Simulation summary

crystal & symmetry & case & theory & remark & result & lab value \\
\hline
Ge$_6$Si$_5$Sn & Pmm2, #25 & -1.5% uniaxial strain along [100] & PBEsol & - & cell parameter a 3.921 angstrom; length of lattice vector b 11.97 angstrom; lattice parameter c 5.644 angstrom; ρ$_{calc}$ 4.355 g/cm^3; mean nearest-neighbour distance 2.407 angstrom; smallest first-neighbour distance of germanium 2.382 angstrom & - \\
manganese selenophosphate (MnPSe$_3$) & - & sheet & PBE & not the ground state & workfunction 4.92 eV & - \\
ordered Sc$_{0.75}$Al$_{0.25}$N & P4/mmm, #123 & +2.4% uniaxial strain along [110] & PBEsol & - & theoretical E$_{gap}$ 0.00 eV & - \\
Ge$_2$SbV & R3m, #160 & - & PET-OMAD-S (machine-learned potential) & - & ΔH$_f$ 0.15 eV per atom & - \\
MnFeTe2 & P-3m1 & - & PBE & doubtful & density of states within about 0.2 eV of the Fermi energy 0.474 states/eV per atom; spin polarisation in the vicinity of the Fermi level 39.55 % & - \\
PtZnZr$_4$ & C2/m, #12 & - & SCAN & doubtful: it includes the strain energy of another functional's geometry & ΔH$_f$ -0.56 eV per atom & - \\
silicon(IV) oxide (SiO$_2$) & P3$_1$21, #152 & - & r2SCAN & - & theoretical minimum direct band gap 6.887 eV & SiO2 (P42/mnm): optical gap 8.75 eV (single crystal, 290 K, optical absorption threshold) \\
LiO$_6$SbSr$_3$ & R$\bar{3}$c, #167 & - & revPBE & - & ΔH$_f$ -2.25 eV per atom & - \\
ordered ZnS$_{0.75}$Se$_{0.25}$ & P3m1, #156 & +1% biaxial strain in the (0001) plane & Stillinger-Weber (force field) & - & cell volume per atom 20.8 A^3/atom & - \\
AlBN$_2$ & Cm, #8 & - & rSCAN & - & theoretical minimum direct band gap 3.274 eV & - \\
ordered Si$_{0.5}$Ge$_{0.5}$ & Cm, #8 & at 2 GPa & PET-MAD-S 1.6 (machine-learned potential) & - & cell volume per atom 21.7 A^3/atom & - \\
NbMoO4 & Cmmm & - & PBE & - & ΔH$_f$ -2.16 eV per atom & - \\
L12 yttrium trialuminide & - & - & LDA & doubtful & average band velocity magnitude at E$_F$ 8.113 10⁵ m/s & - \\
Ge$_3$PtS$_7$Zr & I4mm, #107 & - & r2SCAN & doubtful: it includes the strain energy of another functional's geometry & ΔH$_f$ -0.31 eV per atom & - \\
CoF$_6$Ti & Fm$\bar{3}$m, #225 & -1.5% biaxial strain in the (001) plane & r2SCAN & not the ground state & ρ$_{calc}$ 3.220 g/cm^3; mean nearest-neighbour distance 1.872 angstrom; smallest first-neighbour distance of titanium 1.860 angstrom; d$_{max}$ from Ti to its first coordination shell 1.863 angstrom & - \\
ordered NbAs$_{0.5}$P$_{0.5}$ & Imm2, #44 & +0.5% uniaxial strain along [100] & MACE-MPA-0 (machine-learned potential) & without LO-TO splitting & maximum zone-center phonon frequency (no LO-TO splitting) 288 cm^-1 & - \\
Bi$_2$PbSi & R3m, #160 & - & PBEsol & - & cell volume per atom 33.7 A^3/atom & - \\
BaBe$_3$O$_4$ & P$\bar{6}$2c, #190 & - & r2SCAN & - & lowest ω$_{opt}$(Γ) (< 0 if imaginary) 88.72 cm^-1 & - \\
ordered Mg$_{0.75}$Zn$_{0.25}$S & C2/m, #12 & -1.2% biaxial strain in the (010) plane & r2SCAN & - & cell volume per atom 16.9 A^3/atom & - \\
GeI$_2$LaY & R3m, #160 & +3% biaxial strain in the (0001) plane & PET-OMAD-S+D3(BJ) (machine-learned potential) & - & cell volume per atom 32.5 A^3/atom & - \\
VTiGeSi3 & C2 & - & PBE & - & average V-site bond length (10 nearest neighbors) 2.667 angstrom & - \\
AsPSnZn & I2$_1$2$_1$2$_1$, #24 & - & PBEsol & doubtful: the gap is so narrow that the bands may be inverted & m$_e$* 0.02 mₑ & - \\
cubic BaCaYTaO$_{6}$ & F$\bar{4}$3m & - & PBEsol & - & m$_e$* 0.59 mₑ & - \\
cubic antiperovskite ClNa$_3$O & - & -1% biaxial strain in the (111) plane & PBEsol & - & cell parameter a 4.464 angstrom; ρ$_{calc}$ 2.249 g/cm^3; mean nearest-neighbour distance 2.413 angstrom; smallest first-neighbour distance of oxygen 2.232 angstrom; d$_{max}$ from O to its first coordination shell 2.232 angstrom; ε$_{zz}$ (z normal to the (111) plane) 0.735 % & unstrained ClNa3O (antiperovskite, Pm-3m): a = 4.496 Å \\
NSe$_3$Zn & C2/m, #12 & at 1.5 GPa & PBE+D3(BJ) & - & d$_{max}$ from Zn to its first coordination shell 2.624 angstrom; volumetric change -3.667 % & - \\
AlN$_4$Sc$_2$Y & C2/m, #12 & - & PBE & - & m$_e$* 0.29 mₑ & - \\
ordered Mo$_{0.25}$W$_{0.75}$Te$_2$ & Imm2, #44 & -2.25% uniaxial strain along [001], other dimensions held & rev-vdW-DF2 & doubtful & m$_e$* 0.42 mₑ & - \\
C$_3$GePb$_4$ & P$\bar{4}$m2, #115 & - & PBE & - & cell volume per atom 22.5 A^3/atom & - \\
AlAsGa$_4$N$_6$ & P3m1, #156 & - & PET-MAD-S 1.6 (machine-learned potential) & without LO-TO splitting & maximum zone-center phonon frequency (no LO-TO splitting) 720 cm^-1 & - \\
ordered PbZr$_{0.5}$Ti$_{0.5}$O$_3$ & P4/mmm, #123 & - & HSE06 & - & theoretical minimum direct band gap 3.323 eV & - \\
Ge6Si5C & P3m1 & - & LDA & - & density of states within about 0.4 eV of the Fermi energy 0.105 states/eV per atom & - \\
diplatinum silicide (Pt$_2$Si) & P6$_3$/mmc, #194 & at 3 GPa & PBE & - & theoretical E$_{gap}$ 0.00 eV & - \\